Computed values

InAlPBi in Pmm2
functional: GGA-PBE
formation energy: -0.10 eV per atom

MgSnO3 in C2/m, monoclinic
functional: MACE-MPA-0 (machine-learned potential)
volume: 12.7 Å³ per atom

GePb2 in I-4m2, tetragonal
functional: PET-OMat-S (machine-learned potential)
lowest optical phonon at the zone centre (negative if imaginary): -25.03 cm⁻¹

gamma-Fe
functional: GGA-PBE
remark: doubtful
bulk modulus: 212 GPa
expt.: bulk modulus = 127 GPa (fcc, zero-pressure value from linear pressure fit, synchrotron X-ray diffraction)

beta′-CdAg
functional: r²SCAN
density: 9.751 g/cm³
mean distance to the nearest neighbour: 2.899 Å
lattice constant a: 3.348 Å
mean distance from the Cd site to its 8 nearest neighbours: 2.899 Å
expt.: a = 3.332 Å (β' (B2), stable below 210 °C)

MoAg in Cmmm, orthorhombic, under biaxial strain of -0.8% in the (100) plane
functional: r²SCAN
density of states within about 0.2 eV of the Fermi level: 0.655 states/eV per atom
mean Fermi velocity: 5.977 10⁵ m/s
energy relative to the unstrained cell: 0.429 meV/atom
mean in-plane stress, positive in tension: -0.456 GPa

TaNbMo2C2 in P3m1, trigonal, P3m1 ordering, 30% unlike pairs
functional: LDA
volume: 12.8 Å³ per atom

PtAl4 in C2/m, monoclinic, at a pressure of 10 GPa
functional: GGA-PBEsol
calculated band gap: 0.00 eV

BiNbTe4 in Imma
functional: PET-OMAD-S (machine-learned potential)
volume: 32.3 Å³ per atom

Cu2In3 in C2/m, monoclinic
functional: r2SCAN+rVV10
remark: doubtful: it includes the strain energy of another functional's geometry
formation energy: 0.13 eV per atom

WTa3Se2Te6 in P3m1, trigonal
functional: rev-vdW-DF2
calculated band gap: 0.00 eV

HgTe in Pm-3m
functional: PW91
volume: 27.6 Å³ per atom
expt.: HgTe (F-43m): volume = 34.01 Å³/atom (diffraction)

TaVN2 in P-6m2, hexagonal, under biaxial strain of -1% in the (0001) plane
functional: PET-OMAD-S (machine-learned potential)
volume: 9.4 Å³ per atom

InGaNSb in P3m1, trigonal
functional: LDA
remark: doubtful
mean Fermi velocity: 4.349 10⁵ m/s

Ta2Nb2CN3 in P-6m2, hexagonal
functional: SevenNet-l3i5 (machine-learned potential)
bulk modulus: 322 GPa

AuGaOSe in Pmm2, orthorhombic, at a pressure of 2 GPa
functional: PBE+D3(BJ)
volume: 16.4 Å³ per atom

HfZrS2Se2 in P3m1, +2.4% biaxial strain in the (0001) plane
functional: PBE+D3(BJ)
volume: 23.8 Å³ per atom

Li2TaNbO6 in P4/m, at 2 GPa
functional: HSE06@PBE
calculated smallest direct gap: 4.226 eV

ilmenite-type MnGeO3
functional: GGA-PBEsol
calculated band gap: 1.07 eV

LiNiO6Cl in P312, trigonal
functional: SevenNet-l3i5 (machine-learned potential)
volume: 10.4 Å³ per atom

NaLiSe2 in P3m1, P3m1 order with 25% unlike pairs
functional: GGA-PBEsol
volume: 22.0 Å³ per atom

YPbPI2 in P-6m2, hexagonal
functional: LDA
electron effective mass: 1.01 electron masses

WSe2, ultrathin sheet
functional: r2SCAN+rVV10
work function: 4.44 eV

AlAs, under biaxial strain of -0.75% in the (001) plane
functional: GGA-PBE
density: 3.623 g/cm³
mean distance to the nearest neighbour: 2.476 Å
shortest distance from As to its first shell of neighbours: 2.476 Å
longest distance from As to its first shell of neighbours: 2.476 Å
strain normal to the (001) plane: 0.703 %
expt.: unstrained AlAs (zincblende, F-43m): density = 3.76 g/cm³ (calculated from lattice parameter)